Computed values

blue vitriol (CuSO4·5H2O), geometry optimized at the r²SCAN+rVV10 level | PBEsol with its own U and V | Cu spin moment: 0.80 μB
Ba2CuTeO6 [C2/m] | MS2 | Cu spin moment: 0.67 μB
CuV2S4 [Fd-3m] | r2SCAN+D4 | Cu spin moment: 0.12 μB | V spin moment: 1.46 μB
Tl-2212 (Tl-2212) | optB86b-vdW | Cu spin moment: 0.00 μB
Rb2CuCl4 [Cmce] | B3LYP | Cu spin moment: 0.61 μB
tolbachite (copper(II) chloride) | SCAN | Cu spin moment: 0.59 μB [observed: ordered moment = 0.5 μB (monoclinic layered, for Cu, 2 K, neutron powder diffraction)]
monoclinic copper(II) fluoride | r2SCAN | Cu spin moment: 0.74 μB [observed: ordered moment = 0.75 μB (for Cu, at 1.9 K, by neutron diffraction, on a powder)]
brown phase BaNd2CuO5 | r2SCAN0 (remark: 4f moments left out) | Cu spin moment: 0.73 μB